| formula | space group | functional | result | lab value |
|---|---|---|---|---|
| elpasolite-type (NH4)2NaAlF6 | - | HSE06 | calculated least direct gap 9.07 eV | - |
| LaCl3 | Pm-3m, No. 221 | HSE06 | calculated least direct gap 4.45 eV | LaCl3 (P63/m): band gap = 7.0 eV |
| Na2HfSe3 | C2/m | HSE06 | calculated least direct gap 2.56 eV | - |
| CsMoAsO6 | P43, No. 78 | HSE06 | calculated least direct gap 3.37 eV | - |
| Sc5Ga3O12 | Ia-3d, No. 230 | HSE06 | calculated least direct gap 5.31 eV | - |
| CsIO3 | R3m, No. 160 | HSE06 | calculated least direct gap 4.11 eV | band gap = 4.2 eV (powder) |
| Cu2AlBS4 | I-4, No. 82 | r2SCAN | calculated least direct gap 2.15 eV | - |
| CuSi4P3 | R3m, No. 160 | HSE06 | calculated least direct gap 0.41 eV; density 3.04 g/cm³; energy above competing phases 88 meV/atom | - |
| TlCa2BiTe4 | Cmmm, No. 65 | HSE06 | calculated least direct gap 1.03 eV | - |
| TlPO3 | P-421c, No. 114 | HSE06 | calculated least direct gap 4.57 eV | - |
| YCuTe2 | P3m1 | HSE06 | calculated least direct gap 2.19 eV; density 5.93 g/cm³; energy above competing phases 19 meV/atom | - |
| Nb2O5 | P1, No. 1 | r2SCAN | calculated least direct gap 2.94 eV | Nb2O5 (orthorhombic, Pbam): band gap = 3.5 eV |